DFT results

When As2 Ba1 Mg2 O8 [R-3] is calculated with DFT-HSE06, the computed band gap Eg is 5.8 eV.
We ran GW (G₀W₀@r2SCAN) on N2 S1 Y2 Zn1 [R3m] and found that its computed band gap Eg is 1.9 eV.
We ran DFT-HSE06 on Br2 Cs3 Ge1 I3 [Cmcm] and found that its computed band gap Eg is 2.0 eV.
In experiments on O2 Zr1 (phase not stated), the band gap is 5.7 eV (approximate). When O2 Zr1 [Pbcn] is calculated with DFT-HSE06, the computed band gap Eg is 6.0 eV.
Measurements on Ba2 O6 Ti1 Zr1 (alloy, Pm-3m) find a band gap of 3.3 eV (diffuse reflectance). When Ba2 O6 Ti1 Zr1 [Fm-3m] is calculated with DFT-HSE06, the computed band gap Eg is 3.9 eV.
As measured, Sb1 Se2 Tl1 (monoclinic, P21) has a band gap of 0.82 eV (single crystal). We ran DFT-HSE06 on Sb1 Se2 Tl1 [R3m] and found that its computed band gap Eg is 0.4 eV.
When Cu2CdSnS4 (I-42m) is measured, the band gap is 1.38 eV. We ran DFT-r2SCAN on stannite Cu2CdSnS4 and found that its computed band gap Eg is 0.3 eV.
We ran DFT-r2SCAN on La1 Na1 O4 Zr1 [Pnma] and found that its computed band gap Eg is 4.4 eV.
When MgSO4·H2O [C2/c] is calculated with DFT-HSE06, the computed band gap Eg is 7.8 eV.
When Bi2MgHfO6 [P21/c] is calculated with DFT-HSE06, the computed band gap Eg is 4.1 eV.
When As8 Ge7 Se8 Si1 [C2/c] is calculated with r2SCAN+rVV10, the computed band gap Eg is 1.9 eV.
We ran DFT-HSE06 on Cs2 I6 Sb1 Tl1 [R-3] and found that its computed band gap Eg is 1.5 eV.
When Cu4 Te4 Ti1 [I-42m] is calculated with DFT-r2SCAN, the computed band gap Eg is 1.1 eV.
When Sr2(NO3)(OH)3 [P-62m] is calculated with DD-r2SCANH with spin-orbit coupling, the computed band gap Eg is 7.0 eV.
When Ba2 Np1 S6 [I-4m2] is calculated with DFT-r2SCAN, the computed band gap Eg is 0.8 eV.
We ran GW (G₀W₀@r2SCAN) on B1 Ba3 O3 P1 [P6_3/mmc] and found that its computed band gap Eg is 2.9 eV.
We ran DFT-r2SCAN on Pt1 Sc1 Zn1 [I4mm] and found that its computed band gap Eg is 0.0 eV.
We ran DFT-r2SCAN on F2 Na4 Pd1 [I4/mmm] and found that its computed band gap Eg is 0.0 eV.
We ran DFT-r2SCAN on Cs1 F2 Tl1 [R-3m] and found that its computed band gap Eg is 4.0 eV.
When Mg2 O4 Sn1 [R3m] is calculated with DFT-r2SCAN, the computed band gap Eg is 1.7 eV.
We ran DFT-HSE06 on K2 Lu1 O8 Rb1 V2 [P-3m1] and found that its computed band gap Eg is 5.0 eV.
We ran DFT-HSE06 on Ag1 Ga2 H1 O4 [R-3m] and found that its computed band gap Eg is 2.9 eV.
When Tl3Sb [R-3c] is calculated with DFT-r2SCAN, the computed band gap Eg is 0.0 eV.
When Br1 Cl3 Cs2 Ge1 [Aem2] is calculated with r2SCAN+rVV10, the computed band gap Eg is 1.9 eV.
We ran DD-r2SCANH with spin-orbit coupling on O10 P2 Ti1 W1 [Pc] and found that its computed band gap Eg is 5.0 eV.
We ran DFT-HSE06 on O4 Sb1 V1 [I4_1/a] and found that its computed band gap Eg is 2.1 eV.
We ran DFT-HSE06 on WMoTe3Se [Pm] and found that its computed band gap Eg is 1.5 eV.
Experimentally, Li1 Na1 S2 Zn1 (alloy, P-3m1) has a band gap of 3.41 eV (UV-Vis transmission). We ran DFT-HSE06 on Li1 Na1 S2 Zn1 [P3m1] and found that its computed band gap Eg is 3.1 eV.